When orthorhombic hafnium orthosilicate (space group Cmmm, No. 65) is calculated with PBE0, the computed band-gap energy is 4.27 eV. In experiments on HfSiO4 (amorphous), the band gap is 6.0 eV.
We ran r²SCAN on tetragonal Ti₂GeSiO₈ (space group I4̄, No. 82) (lattice fixed to that of Zr₂GeSiO₈) and found that its computed band-gap energy is 2.66 eV.
When tetragonal V₅Mo₃ (space group P4/mmm, No. 123) (uniaxially strained by +2.4% along [001]) is calculated with MS-B86bl, the computed band-gap energy is 0.00 eV.
When monoclinic antimony arsenide (space group C2/c, No. 15) is calculated with LDA, the computed band-gap energy is 0.00 eV. As measured, SbAs (R3m) has a band gap of 0 eV (metallic, no gap).
When rhombohedral In₂ScBN₄ (space group R3m, No. 160) (lattice fixed to that of In₂AlBN₄) is calculated with HSE, the computed band-gap energy is 2.21 eV.
We ran HSE on tetragonal Nb₅CuAl₄ (space group P4/mmm, No. 123) (biaxial ε_∥ = +1.6%, (110) plane) and found that its computed band-gap energy is 0.00 eV.
We ran PBEsol+DMFT on Ta2Co2Ag (space group P4/mbm) and found that its computed band-gap energy is 0.00 eV.
When tetragonal BaCdAsF (space group P4/nmm, No. 129) (lattice fixed to that of BaCdSbF) is calculated with HSE06@PBE, the computed band-gap energy is 1.40 eV.
We ran GGA-PBEsol on cubic SrWF₆ (space group Fm3̄m, No. 225) and found that its computed band-gap energy is 0.00 eV.
We ran LDA on TiRuCoCu (space group Pmmm) and found that its computed band-gap energy is 0.00 eV.
When NbS (space group P-6m2) (+2.25% biaxial strain in the (0001) plane) is calculated with rSCAN, the computed band-gap energy is 0.00 eV.
We ran HSE on orthorhombic Lu₂S₂Te (space group Immm, No. 71) and found that its computed band-gap energy is 2.47 eV.
We ran HSE on moncheite (platinum ditelluride) (biaxial ε_∥ = -1%, (0001) plane) and found that its computed band-gap energy is 0.00 eV. Experimentally, PtTe2 (layered 1T, P-3m1) has a band gap of 0.5 eV (monolayer, scanning tunneling spectroscopy).
We ran HSE on hexagonal Ni₃In (space group P6₃/mmc, No. 194) (biaxial ε_∥ = +3%, (0001) plane) and found that its computed band-gap energy is 0.00 eV. When unstrained Ni3In (P63/mmc) is measured, the band gap is 0 eV (a metal, no gap).
When AuS (space group P63/mmc) is calculated with r2SCAN+D3(BJ), the computed band-gap energy is 0.00 eV.
When tetragonal Ba₃Ni₂O₆ (space group I4/mmm, No. 139) is calculated with HSE, the computed band-gap energy is 0.00 eV.
When cubic HfPd₃ (space group Pm3̄m, No. 221) is calculated with LDA, the computed band-gap energy is 0.00 eV.
When orthorhombic BaCr₂O₅ (space group Pmmn, No. 59) (uniaxially strained by +4.5% along [001]) is calculated with HSE, the computed band-gap energy is 2.81 eV.
We ran HSE on tetragonal ordered Sn₀.₅Si₀.₅P (space group I4̄2d, No. 122) (lattice fixed to that of ZnSiP₂) and found that its computed band-gap energy is 0.00 eV.
We ran LAK on tetragonal MgSn₄Te₅ (space group I4/m, No. 87) and found that its computed band-gap energy is 0.44 eV.
We ran BEEF-vdW on cubic krypton (space group Fm3̄m, No. 225) (pressurized to 4.5 GPa) and found that its computed band-gap energy is 7.88 eV. In experiments on Kr (solid, Fm-3m) at ambient pressure, the band gap is 11.61 eV.
We ran HSE on monoclinic Cd₅BeS₃Te₃ (space group Cm, No. 8) and found that its computed band-gap energy is 1.66 eV.
When Fe5Al3 (space group Im-3m) is calculated with GGA-PBEsol, the computed band-gap energy is 0.00 eV.
We ran HSEsol on rhombohedral Ti₂IrGa₃ (space group R3̄m, No. 166) (lattice fixed to that of Hf₂IrGa₃) and found that its computed band-gap energy is 0.00 eV.
We ran HSE06+D3(BJ) on triclinic C₂₈H₂₆N₄S₄ (space group P1̄, No. 2) (pressurized to 4.5 GPa) (remark: doubtful: the cell isn't fully relaxed) and found that its computed band-gap energy is 1.06 eV.
We ran r²SCAN on orthorhombic MgCd₂SnO₄ (space group Imm2, No. 44) (pressurized to 5 GPa) and found that its computed band-gap energy is 0.00 eV.
When orthorhombic LaMn₂SiN (space group Cmcm, No. 63) (uniaxially strained by -1.5% along [100]) is calculated with HSE (remark: doubtful: the gap is so narrow that the bands may be crossed or inverted), the computed band-gap energy is 0.10 eV.
When Mg2Cd5STe6 (space group Cm) is calculated with MS-PBEl, the computed band-gap energy is 1.23 eV.
When trigonal Zr₃TaC₂ (space group P3̄m1, No. 164) is calculated with HSEsol+SOC, the computed band-gap energy is 0.00 eV.
When hexagonal dihafnium sulfide (space group P6₃/mmc, No. 194) (uniaxially strained by -2.4% along [11̄00]) is calculated with AM05, the computed band-gap energy is 0.00 eV.
We ran WC on hexagonal YRu (space group P6₃/mmc, No. 194) and found that its computed band-gap energy is 0.00 eV.
When rhombohedral YAlB₂O₆ (space group R3̄, No. 148) is calculated with HSE, the computed band-gap energy is 7.43 eV.